With r²SCAN, we obtain for GdCoIn5 (P4/mmm) a largest atomic magnetic moment of 7.18 μB, a net magnetization of 0.00 T, an absolute DOS spin polarization at E_F of 0.00 % and a FM stabilisation energy against the most favourable competing order of -23 meV per magnetic atom. Calculations on PuAl4 (Imma, orthorhombic) with r²SCAN yield a largest atomic magnetic moment of 4.97 μB, a net magnetization of 0.00 T, an absolute DOS spin polarization at E_F of 0.00 % and a FM stabilisation energy against the most favourable competing order of -95 meV per magnetic atom. With r²SCAN, we obtain for LiLa2RuO6 (P21/c, monoclinic) a largest atomic magnetic moment of 1.55 μB, a net magnetization of 0.00 T and a FM stabilisation energy against the most favourable competing order of -18 meV per magnetic atom. As measured, it has an ordered moment of 2.2 μB (for Ru, give or take 0.2, by neutron diffraction). With r²SCAN, we obtain for Zn35VO36 (P3m1) (remark: the magnetic order is undecided) a largest atomic magnetic moment of 1.47 μB, a net magnetization of 0.03 T, an absolute DOS spin polarization at E_F of 2 % and a FM stabilisation energy against the most favourable competing order of 4 meV per magnetic atom. With r²SCAN+U, we obtain for FeTi2O2(PO4)2 (P21/c) (remark: the magnetic order is undecided) a largest atomic magnetic moment of 3.49 μB, a net magnetization of 0.27 T and a FM stabilisation energy against the most favourable competing order of 0.0 meV per magnetic atom. With r²SCAN, we obtain for Ba24CrSi7O40 (I-4m2, tetragonal) (remark: the magnetic order is undecided) a largest atomic magnetic moment of 1.46 μB, a net magnetization of 0.02 T and a FM stabilisation energy against the most favourable competing order of 0.0 meV per magnetic atom. Calculations on CePt3Al2 (P6/mmm, hexagonal) with r²SCAN (remark: the magnetic order is undecided) yield a largest atomic magnetic moment of 0.97 μB, a net magnetization of 0.11 T, an absolute DOS spin polarization at E_F of 46 % and a FM stabilisation energy against the most favourable competing order of 1 meV per magnetic atom. With r²SCAN, we obtain for CsErFeSe3 (Cmcm, orthorhombic) (remark: 4f moments left out) a largest atomic magnetic moment of 3.28 μB, a net magnetization of 0.00 T and a FM stabilisation energy against the most favourable competing order of -34 meV per magnetic atom. With r²SCAN, we obtain for FeCo3Ga4 (P4/mmm, tetragonal) a largest atomic magnetic moment of 2.36 μB, a net magnetization of 0.00 T, an absolute DOS spin polarization at E_F of 0.00 % and a FM stabilisation energy against the most favourable competing order of -14 meV per magnetic atom. With r²SCAN+rVV10, we obtain for BaSrIr (P21/m, monoclinic) (remark: the magnetic order is undecided) a largest atomic magnetic moment of 0.08 μB, a net magnetization of 0.03 T and an absolute DOS spin polarization at E_F of 22 %. Calculations on ErCoSi (Pnma, orthorhombic) with r²SCAN (remark: 4f moments left out) yield a largest atomic magnetic moment of 0.98 μB, a net magnetization of 0.00 T, an absolute DOS spin polarization at E_F of 0.00 % and a FM stabilisation energy against the most favourable competing order of -30 meV per magnetic atom. With r²SCAN+rVV10, we obtain for FeNbTe3 (P21/m, monoclinic) a largest atomic magnetic moment of 2.85 μB, a net magnetization of 0.00 T and a FM stabilisation energy against the most favourable competing order of -82 meV per magnetic atom. With r²SCAN, we obtain for TiW (Cmmm, orthorhombic) (remark: the magnetic order is undecided) a largest atomic magnetic moment of 0.10 μB and an absolute DOS spin polarization at E_F of 3 %. Calculations on Sc2FeSi2 (C2/m) with r²SCAN yield a largest atomic magnetic moment of 1.91 μB, a net magnetization of 0.00 T, an absolute DOS spin polarization at E_F of 0.00 % and a FM stabilisation energy against the most favourable competing order of -70 meV per magnetic atom. With r²SCAN+U, we obtain for NaCu(SO4)F (C2/c, monoclinic) a largest atomic magnetic moment of 0.77 μB, a net magnetization of 0.00 T and a FM stabilisation energy against the most favourable competing order of -16 meV per magnetic atom.